Computed values

LuRhO3 (C2/c), no spin by DFT (r2SCAN) → ΔH_f -2.36 eV per atom; vs experiment: LuRhO3 (Pnma): formation enthalpy = -1180 kJ/mol (at 298 K, by a solid-electrolyte electrochemical cell)
Fe4N (Cmce) by DFT (r2SCAN) → ΔH_f -0.05 eV per atom; vs experiment: Fe4N (Pm-3m): formation enthalpy = -10.7 kJ/mol (298 K)